Computed values

GaMgN (No. 129)
functional: r²SCAN
electric field gradient (EFG) V_zz at magnesium nuclei: 1.59 ×10²¹ V/m²
Mg quadrupolar asymmetry parameter η_Q: 0.00
Mg quadrupolar coupling constant C_Q (absolute value): 7.67 MHz
Mg NQR frequency ν_NQR (highest line): 2.30 MHz
electric field gradient (EFG) V_zz at gallium nuclei: -15.5 ×10²¹ V/m²
Ga quadrupolar asymmetry parameter η_Q: 0.00

AuPb3 (I-42m)
functional: r²SCAN
atomic volume: 27.5 Å³/atom
experiment: volume 26.27 Å³/atom (diffraction)

MnLuF5 (No. 15)
functional: r²SCAN+U
nearest-neighbour Mn–F distance: 2.01 Å
nearest-neighbour Lu–F distance: 2.11 Å

InGe6Te8 (No. 148)
functional: r²SCAN+rVV10
ΔH_f: -0.03 eV/atom

Zn2Mg3Sr (No. 12)
functional: r²SCAN
Zn–Zn nearest-neighbor distance: 2.44 Å
nearest-neighbour Mg–Zn distance: 2.75 Å
nearest-neighbour Sr–Zn distance: 3.43 Å

AgSe2O5 (No. 15)
functional: r²SCAN+rVV10
bulk-to-shear modulus ratio: 1.83
speed of sound (longitudinal): 3.12 km/s
speed of sound (transverse waves): 1.75 km/s
average elastic wave velocity v_m: 1.95 km/s
Debye temperature (Θ_D): 236 K
minimum lattice thermal conductivity κ_min: 0.61 W/(m·K)

Hf2Rh3In (P-3m1)
functional: r²SCAN
average Bader volume per Hf atom: 12.8 Å³
average Bader volume per Rh atom: 19.9 Å³
average Bader volume per In atom: 16.2 Å³

RbAuI2Cl2 (P21/c)
functional: r²SCAN+rVV10
atomic volume: 38.5 Å³/atom